First-principles data

As measured, Si (Fd-3m) has a band gap of 1.11 eV (298 K). PBEsol predicts that diamond cubic silicon in Fd$\bar{3}$m has a theoretical widest gap near the Fermi level of 0.467 eV and a theoretical gap between filled and empty levels of 0.467 eV.
Measurements on Ga3 In2 N5 (alloy, P63mc) find a band gap of 2.05 eV (film, optical transmission). mBJ predicts that Ga3 In2 N5 in Cm has a theoretical widest gap near the Fermi level of 1.185 eV and a theoretical gap between filled and empty levels of 1.185 eV.
PBE predicts that Re substituting for Mo (site 3 of 3) in WMo3S7Se in P3m1 (11.1% Re) has a theoretical widest gap near the Fermi level of 0.258 eV and a theoretical gap between filled and empty levels of 0.000 eV.
HSE06 gives Cs2 Ge3 O9 Ti1 in P6$_{3}$/m a theoretical widest gap near the Fermi level of 4.647 eV and a theoretical gap between filled and empty levels of 4.647 eV.
r²SCAN gives Ba2 Hf1 O6 Zr1 in P4/mmm a theoretical widest gap near the Fermi level of 3.830 eV and a theoretical gap between filled and empty levels of 3.830 eV.
HSE06@PBE predicts that Li2 Nb1 O6 Ta1 in Amm2 has a theoretical widest gap near the Fermi level of 5.350 eV and a theoretical gap between filled and empty levels of 5.350 eV.
PBE0 predicts that the Hg$_\text{Ag}$ defect in Ag1 Ca1 O4 P1 in Cmcm (1 out of 4) has a theoretical widest gap near the Fermi level of 1.907 eV and a theoretical gap between filled and empty levels of 0.000 eV.
HSE06@PBE gives S3 Se2 Zn5 in Cm a theoretical widest gap near the Fermi level of 2.664 eV and a theoretical gap between filled and empty levels of 2.664 eV.
In experiments on Si0.5Ge0.5 (alloy, amorphous), the optical gap is 1.45 eV (film, hydrogenated a-Si,Ge:H, about 50 at.% Ge, glow discharge, Tauc plot). HSE06@PBE gives the Ge$_\text{Si}^{×}$ defect (site 1 of 5) in Ge1 Si1 in P1 (30-atom supercell) a theoretical widest gap near the Fermi level of 1.069 eV and a theoretical gap between filled and empty levels of 1.069 eV.
WC gives the Sn$_\text{Sb}$ defect (site 5 of 5) in Al4 In1 Sb5 in Cm (1 out of 15) a theoretical widest gap near the Fermi level of 0.662 eV and a theoretical gap between filled and empty levels of 0.000 eV.
PBE gives Al6PAs2Sb3 in P3m1 a theoretical widest gap near the Fermi level of 0.431 eV and a theoretical gap between filled and empty levels of 0.431 eV.
HSEsol predicts that the Cl$_\text{F}$ defect (next to 2 Co and 1 Mn) in Co1 F4 Mn1 in Cmm2 (1 out of 16) (remark: doubtful) has a theoretical widest gap near the Fermi level of 3.872 eV.
HSE06 gives Cr substituting for Mo in WMoSe3Te in P3m1 (1 in 4) a theoretical widest gap near the Fermi level of 0.743 eV and a theoretical gap between filled and empty levels of 0.743 eV.
PBEsol predicts that Hf2 O10 Zr3 in I4/mmm has a theoretical widest gap near the Fermi level of 3.324 eV and a theoretical gap between filled and empty levels of 3.324 eV.
As measured, undoped Li2O (Fm-3m) has a band gap of 8.0 eV (single crystal). B3LYP gives the Cd$_\text{Li}$ defect in lithium oxide in R$\bar{3}$m (+1.6% biaxial strain in the (111) plane, 1/16 doping) a theoretical widest gap near the Fermi level of 3.187 eV, a theoretical gap between filled and empty levels of 0.790 eV, a net spin moment of the cell of 0.994 μB and a largest spin moment on one atom of 0.186 μB.
PBEsol predicts that the H$_\text{O}$ defect (next to 1 Mo) in Mo1 O6 W1 in P4mm (1 out of 24) has a theoretical widest gap near the Fermi level of 0.281 eV and a theoretical gap between filled and empty levels of 0.000 eV.